Experiment gives SnO2 (P42/mnm) a volume of 11.92 Å³/atom (diffraction). We ran GGA-PBEsol on tetragonal tin(IV) oxide (I-42d) and found that its volume is 22 Å³/atom.

When GaAl2NAs2 (I-4m2) is calculated with GGA-PBEsol, the volume is 18 Å³/atom.

We ran PBE+D3 on MgB2C2 (P-3m1) and found that its volume is 7 Å³/atom.

We ran r²SCAN on TaMoCAs (P3m1) and found that its volume is 14 Å³/atom.

Experiment gives Ta2B (I4/mcm) a volume of 13.56 Å³/atom (diffraction). When Ta2B (P-3m1) is calculated with GGA-PBE, the volume is 15 Å³/atom.

Measurements on unstrained ZnSe (F-43m) find a volume of 22.55 Å³/atom (diffraction). We ran Stillinger-Weber (force field) on zinc monoselenide ((001)-plane biaxial strain: +2.25%) and found that its volume is 23 Å³/atom.

When AgMg (Pm-3m) at ambient pressure is measured, the volume is 17.64 Å³/atom (diffraction). When B2 AgMg (Pm-3m) (at 5 GPa) is calculated with DFT-LDA, the volume is 16 Å³/atom.

We ran PET-OMAD-S (machine-learned potential) on cubic Pb4SeS3 (Pm-3m) and found that its volume is 26 Å³/atom.

Experimentally, unstrained Na3P (P63/mmc) has a volume of 23.32 Å³/atom (165 K, diffraction). When Na3As-type trisodium phosphide ((0001)-plane biaxial strain: -2%) is calculated with PBEsol+D3(BJ), the volume is 21 Å³/atom.

Experimentally, BN (F-43m) has a volume of 5.91 Å³/atom (diffraction). We ran GGA-PBE on BN (F-43m) and found that its volume is 6 Å³/atom.

We ran GGA-PBEsol on In2AlN3 (P-3m1) (-1.2% uniaxial strain along [0001]) and found that its volume is 11 Å³/atom.

When cubic NiHfGe (F-43m) ((001)-plane biaxial strain: -2.4%) is calculated with GGA-PBEsol, the volume is 16 Å³/atom.

When BP (F-43m) is measured, the volume is 11.68 Å³/atom (diffraction). We ran GGA-PBEsol on wurtzite boron monophosphide (P63mc) and found that its volume is 12 Å³/atom.

When PbSe (Fm-3m) is measured, the volume is 28.45 Å³/atom (120 K, diffraction). When rock-salt lead monoselenide is calculated with GGA-PBEsol, the volume is 28 Å³/atom.

Experimentally, unstrained CdTe (F-43m) has a volume of 34.01 Å³/atom (diffraction). When cadmium(II) telluride ((001)-plane biaxial strain: +0.5%) is calculated with PET-OMat-S (machine-learned potential), the volume is 36 Å³/atom.

When cubic Laves phase lanthanum dialuminide is calculated with GGA-PBEsol, the volume is 22 Å³/atom.